Compound; Symmetry; System; Functional; Remark; Result; observed
monoclinic As1 Au3 Ba6 Sb2; C2/m; C2/m order; HISS; -; calculated VBM–CBM gap 1.06 eV; -
tetragonal Cu-Al compound Cu₂Al₅; I4/mmm; -2.25% biaxial strain in the (100) plane; GGA-PBEsol; -; calculated VBM–CBM gap 0.00 eV; -
PbHfS3; Pnma; -; PET-OMat-S (machine-learned potential); -; ΔE relative to Pm3̄m -187.2 meV per atom; -
hexagonal Ba-Mg-Ag compound BaMg₆Ag₄; P6̄m2; +2.25% shear strain between [11-20] and [0001]; vdW-DF-cx; -; calculated VBM–CBM gap 0.00 eV; -
tetragonal tin zinc selenide SnZnSe₂; P4/mmm; -; r2SCAN meta-GGA; -; mean atomic volume 23.1 Å^3/atom; -
SrTiN2O8; C2/c; -2.4% biaxial strain in the (100) plane; r2SCAN meta-GGA; doubtful; m_e* 3.23 mₑ; -
InGa6Sb3As4; R3m; -; r2SCAN meta-GGA; -; calculated VBM–CBM gap 0.00 eV; -
PdAl2; Fm-3m; -1% biaxial strain in the (110) plane; r2SCAN meta-GGA; -; mean atomic volume 17.0 Å^3/atom; -
orthorhombic As1 F5 N2; Immm; -; DFT-LDA; doubtful; directionally averaged hole effective mass (harmonic mean) 5.440 mₑ; -
La3Ru2Ge3; C2/m; -2% biaxial strain in the (010) plane; PET-OMAD-S (machine-learned potential); -; "total energy per atom referenced to zero strain 8.391 meV per atom; average in-plane normal stress (+ tensile, − compressive) -3.031 GPa"; -
monoclinic ordered Ta₁.₅Nb₀.₅O₅; Cm; -; optB88-vdW; doubtful; m_e* 0.45 mₑ; -
ScCu5Au4; C2/m; -; AM05; -; average DOS within approximately ±0.2 eV of the Fermi level 0.349 states/eV per atom; -
Ti3Ru2Mg3; P-62m; -; MACE-MPA-0 (machine-learned potential); -; lowest zone-centre optic mode frequency (negative when imaginary) 74.28 1/cm; -
monoclinic As3 Mg3 Pb2 Sb3 Sn1; Cm; on the lattice of Cd3SnPb2As3Sb3; GGA-PBEsol; -; "Voigt–Reuss–Hill shear modulus 12.57 GPa; Young's modulus (Voigt–Reuss–Hill average) 33.66 GPa; polycrystalline Poisson's ratio ν (Hill average) 0.339; aggregate compressional wave velocity V_P 3.144 km s⁻¹; shear sound speed (polycrystalline) 1.553 km s⁻¹; Θ_D (elastic) 163.9 K"; -
orthorhombic Al1 C2 Hf7 N2; Pmm2; at 16 GPa; r2SCAN meta-GGA; -; mean atomic volume 14.2 Å^3/atom; -
cubic copper zinc oxide Cu₆ZnO₈; Fm3̄m; -1% uniaxial strain along [111]; OFR2; -; average DOS within approximately ±0.4 eV of the Fermi level 0.464 states/eV per atom; -
cubic Ti-Co compound TiCo; Pm3̄m; -; GGA-PBEsol; not the ground state; "average DOS within approximately ±0.2 eV of the Fermi level 1.112 states/eV per atom; average v_F 3.162 10⁵ m/s; spin polarization P close to the Fermi level 13.94 %; maximum atom-resolved spin moment 0.756 Bohr magnetons"; -
trigonal cesium mercury thallium chloride CsHgTlCl₆; P312; -; HSE06 hybrid DFT; -; calculated VBM–CBM gap 3.39 eV; -
orthorhombic Tl-Al-Sn compound Tl₃AlSn₄; Cmmm; -; GGA-PBEsol; -; "mass per unit volume 8.802 g cm⁻³; mean NN distance 3.206 Å; lattice constant a 4.712 Å; cell parameter along the b axis 4.896 Å; c 18.24 Å; average nearest-neighbor distance at the 12-coordinate Tl site 3.417 Å"; -
FeSn2; Fddd; spins alternating (010) planes; HSE06 hybrid DFT; -; mean atomic volume 20.7 Å^3/atom; FeSn2 (I4/mcm): volume 18.92 Å³/atom (295 K, diffraction)
tetragonal sodium cobalt tin selenide Na₂CoSnSe₄; I4̄; -; GGA-PBEsol; -; "directionally averaged hole effective mass (harmonic mean) 1.360 mₑ; maximum atom-resolved spin moment 2.072 Bohr magnetons"; -
monoclinic Br6 Hg3 Se2 Sn1; C2/m; -; r2SCAN meta-GGA; -; m_e* 0.58 mₑ; -
monoclinic Hg9 Mg2 S6 Te6 Zn1; Cm; -; r2SCAN meta-GGA; -; mean first-shell distance at the Zn site 2.333 Å; -
tetragonal Ra-Cr-Bi compound RaCr₂Bi₂; I4/mmm; at 1.5 GPa; r2SCAN meta-GGA; -; net magnetic moment μ 0.00 μ_B/atom; -
tetragonal Mn-Ga compound Mn₂Ga₅; P4/mbm; -; HSE06 hybrid DFT; -; net magnetic moment μ 0.86 μ_B/atom; saturation moment per atom 0.3871 μB (magnetisation measurement)
SrRh2SiGe; Cm; -; vdW-DF-cx; doubtful: it includes the strain energy of another functional's geometry; formation energy from the elements -0.85 eV/atom; -
monoclinic Ag2 Sb1 Se4 Sn1; P2/m; -1.2% biaxial strain in the (001) plane; r2SCAN meta-GGA; -; "longest Se–X distance (X = first-shell neighbor) 2.885 Å; out-of-plane strain normal to (001) 1.312 %"; -
cubic Lu-Pt compound LuPt₇; Fm3̄m; -; r2SCAN meta-GGA; doubtful; average DOS within approximately ±0.2 eV of the Fermi level 0.954 states/eV per atom; -
tetragonal As2 Ge1 Pb1; I4̄2d; -; MACE-MPA-0 (machine-learned potential); "doubtful: it relaxed to a cell whose proportions differ from the given one's by over 8%; without LO-TO splitting"; top zone-centre optical mode 241 1/cm; -
monoclinic Mo-Nb compound Mo₃Nb₇; C2/m; -; HSE06 hybrid DFT; -; calculated VBM–CBM gap 0.00 eV; -
TaNiCo2; P4/mmm; -; r2SCAN meta-GGA; -; net magnetic moment μ 0.22 μ_B/atom; -
orthorhombic tungsten titanium iridium oxide WTiIr₂O₈; Cmm2; +1% biaxial strain in the (100) plane; r2SCAN meta-GGA; -; average in-plane normal stress (+ tensile, − compressive) 5.364 GPa; -